GGA-PBEsol run on ordered LaP₀.₂Sb₀.₈ [I4/mmm] finished: V/N = 32.2 Å^3/atom
MACE-MPA-0 (machine-learned potential) run on HgAlSCl [P3m1] finished: V/N = 30.5 Å^3/atom
MACE-MPA-0 (machine-learned potential) run on TlFeSe2 [C2/m] (remark: not the ground state; doubtful: it relaxed to a cell whose proportions differ from the given one's by over 8%) finished: V/N = 25.5 Å^3/atom; vs experimental value: volume = 25.75 Å³/atom (diffraction)
GGA-PBEsol run on Zr₄NS [I4₁md] finished: V/N = 18.1 Å^3/atom
r²SCAN run on Ta8Pd [I4/mmm] finished: V/N = 17.6 Å^3/atom
GGA-PBEsol run on HfCuSiAs [P4/nmm] finished: V/N = 15.5 Å^3/atom
PET-OMat-S+D3(BJ) (machine-learned potential) run on ordered SbSe₁.₅S₀.₅ [Cm] finished: V/N = 25.3 Å^3/atom
GGA-PBEsol run on KRbCd2Ir2Cl12 [C2] finished: V/N = 28.4 Å^3/atom